Crystal  Symmetry  Case  Functional  Remark  Result  expt.
(100)-oriented Ru$_2$Mg$_2$P surface  #127  film thickness 6.0 Å  HSE06 hybrid DFT  doubtful: the k-mesh, or the interpolation on it, may be too coarse  WF 3.5 eV  -
Zn$_3$PdSr$_4$  #25  -  r2SCAN meta-GGA  -  electronic density of states near the Fermi level (within about 0.4 eV) 0.663 states/eV per atom  -
AlGa$_3$Ca  #107  neutral Ga$_\text{Al}$ center, 25 atoms per supercell  r2SCAN meta-GGA  -  average outward displacement of the defect's nearest neighbors -0.020 Å; maximum atomic displacement in the host lattice 0.030 Å  -
Cu$_3$RuY$_4$  #123  -  PET-OMat-S (machine-learned potential)  -  elastic stiffness constant C$_{44}$ 35.55 GPa; ν$_{VRH}$ 0.304; polycrystalline longitudinal elastic wave velocity v$_l$ 4.383 km/s; speed of sound (shear waves, polycrystal) 2.324 km/s; Θ$_D$ (elastic) 281.9 K  -
In$_6$P$_2$As$_3$Sb  #5  -  r2SCAN meta-GGA  -  cell parameter a 6.118 Å; lattice parameter b 18.32 Å; unit cell dimension c 6.116 Å  -
Zr3Al2O  P4132  -  r2SCAN+D3(BJ)-ATM  -  electronic density of states near the Fermi level (within about 0.4 eV) 0.466 states/eV per atom  -
AlIn$_5$N$_5$As  #156  neutral In$_\text{i}$ center, 36 atoms per supercell  r2SCAN meta-GGA  -  maximum atomic displacement in the host lattice 2.446 Å  -
Lu2GeSiO7  Cm  Ga substituting for Si, 1 in 4  r2SCAN meta-GGA  -  net magnetic moment of the simulation cell (spin only) 1 Bohr magnetons; largest single-site spin moment (m$_{max}$) 0.614 Bohr magnetons  -
(110)-oriented OsSr$_2$H$_6$ surface  #225  film thickness 8.0 Å  r2SCAN meta-GGA  -  E$_{vac}$ − E$_{CBM}$ 1.9 eV  -
(100)-oriented GaNiZr$_4$ surface  #97  film thickness 13.3 Å  HSE06 hybrid DFT  -  WF 3.1 eV  -
(100)-oriented Sr$_4$Sb$_2$N surface  #139  film thickness 7.5 Å  r2SCAN meta-GGA  -  surface energy per unit area 0.7 J/m²  -
wolframite WNiO$_4$  -  -  DFT (PBEsol)  not the ground state  largest single-site spin moment (m$_{max}$) 1.528 Bohr magnetons  ordered moment 2.25 μB (for Ni, by neutron diffraction, on a single crystal)